Computed values

When ScRh₆C₂Se₂ (Pm) is calculated with PET-MAD-S 1.6 (machine-learned potential) (remark: without LO-TO splitting), the highest zone-center phonon is 719 cm-1.

When YYbAl₂O₆ (P-3m1) is calculated with PBE0 (remark: 4f levels left out), the calculated smallest direct gap is 6.505 eV.

We ran r²SCAN on Zr5TiN6 (Pmmm) (-1% biaxial strain in the (001) plane) and found that its lattice constant a is 3.173 Å, its lattice constant b is 4.498 Å, its lattice constant c is 9.701 Å, its density is 7.053 g/cm³, its mean distance to the nearest neighbour is 2.233 Å and its shortest distance from Zr to its first shell of neighbours is 2.231 Å.

Experimentally, unstrained AuAl2 (Fm-3m) has a volume of 18.00 Å³/atom (diffraction). When purple plague (AuAl2) (Fm-3m) (+1.5% uniaxial strain along [001]) is calculated with r²SCAN, the volume is 18 Å³/atom.

In experiments on unstrained Zn (P63/mmc), the volume is 15.21 Å³/atom (diffraction). When hcp Zn (P6₃/mmc) (+0.75% isotropic strain within the (11-20) plane) is calculated with SevenNet-l3i5 (machine-learned potential), the volume is 16 Å³/atom.

We ran SevenNet-0 (machine-learned potential) on HfTi2Nb3N6 (C2/m) (remark: without LO-TO splitting) and found that its highest zone-center phonon is 564 cm-1.

When Sc₂AlN₃ (I4/mmm) is calculated with LDA, the volume is 10 Å³/atom.

When SrO (Fm-3m) is measured, the static permittivity is 13.3 (273 K, at 2 MHz). We ran PBEsol on rock-salt SrO (Fm-3m) and found that its static dielectric constant is 19.

We ran MACE-MPA-0 (machine-learned potential) on BiSbO2S2 (Cmmm) and found that its bulk modulus is 71 GPa.

We ran PET-OMat-S (machine-learned potential) on PdCoSe₂ (R-3m) and found that its volume is 19 Å³/atom.

We ran PW91 on Y₂HfZrO₇ (Cm) and found that its hole mass (harmonic mean over directions) is 1.750 m_e.

Measurements on BaSi2 (P-3m1) find a volume of 25.20 Å³/atom (diffraction). We ran revPBE on trigonal BaSi2 (P-3m1) and found that its volume is 26 Å³/atom.

When InGaNAs (P3m1) is calculated with PBE+D3, the density of states within about 0.2 eV of the Fermi level is 0.329 states/eV per atom and the mean Fermi velocity is 4.507 10⁵ m/s.

We ran PBEsol on a 2D sheet of VMoS₄ and found that its magnetic moment is 0.1 μB/atom.

We ran PBEsol on Fe5Ni (P-6m2) (on the lattice of Ru5Ni) and found that its calculated band gap is 0.0 eV.

When Fe₃CoPd₄Ni₄ (Pmm2) (-1.6% isotropic strain within the (001) plane) is calculated with PBEsol, the lattice constant a is 3.565 Å, the lattice constant b is 3.574 Å, the lattice constant c is 11.28 Å, the density is 10.24 g/cm³, the mean distance to the nearest neighbour is 2.524 Å and the shortest distance from Co to its first shell of neighbours is 2.524 Å.

When ordered CdSe₀.₅Te₀.₅ (P3m1) (+1.6% isotropic strain within the (0001) plane) is calculated with PBE, the lattice constant a is 4.604 Å, the lattice constant c is 7.327 Å, the density is 5.325 g/cm³, the mean distance to the nearest neighbour is 2.748 Å, the shortest distance from Te to its first shell of neighbours is 2.843 Å and the longest distance from Te to its first shell of neighbours is 2.873 Å.

When Sc₃InAl₂N₆ (Cm) is calculated with PBEsol, the elastic Debye temperature is 792.3 K.

When MnCo₃ (Pmmm) is calculated with MEAM (force field), the shear modulus (Hill average) is 72.58 GPa, the Young's modulus (Hill average) is 192.8 GPa, the Poisson's ratio (Hill average) is 0.328, the longitudinal speed of sound in a polycrystal is 5.750 km/s, the transverse speed of sound in a polycrystal is 2.907 km/s and the elastic Debye temperature is 433.7 K.

We ran r²SCAN on Hf₂ZrTi₂N₅ (Imm2) (-1.6% isotropic strain within the (100) plane) and found that its lattice constant a is 3.171 Å, its lattice constant b is 4.369 Å, its lattice constant c is 15.43 Å, its density is 9.540 g/cm³, its mean distance to the nearest neighbour is 2.183 Å and its shortest distance from Ti to its first shell of neighbours is 2.181 Å.

When ordered Hg₀.₅Mg₀.₅Se (P3m1) is calculated with PBE, the lowest optical phonon at the zone centre (negative if imaginary) is 28.28 cm⁻¹.

When hcp Cu (+2.4% isotropic strain within the (11-20) plane) is calculated with r²SCAN, the density of states within about 0.2 eV of the Fermi level is 0.312 states/eV per atom, the mean Fermi velocity is 10.12 10⁵ m/s and the mean in-plane stress, positive in tension is 5.456 GPa.

We ran PET-MAD-S 1.6 (machine-learned potential) on Cd₆SSe₅ (P3m1) and found that its shear modulus (Hill average) is 16.23 GPa, its Young's modulus (Hill average) is 43.96 GPa, its elastic constant C11 is 73.90 GPa, its elastic constant C12 is 39.95 GPa, its elastic constant C13 is 36.48 GPa and its elastic constant C33 is 78.04 GPa.

When Ga₂AlAs₂Sb (P3m1) is calculated with LDA, the elastic constant C44 is 34.96 GPa, the Poisson's ratio (Hill average) is 0.256, the Vickers hardness (empirical estimate) is 5.793 GPa, the longitudinal speed of sound in a polycrystal is 4.828 km/s, the transverse speed of sound in a polycrystal is 2.764 km/s and the elastic Debye temperature is 316.3 K.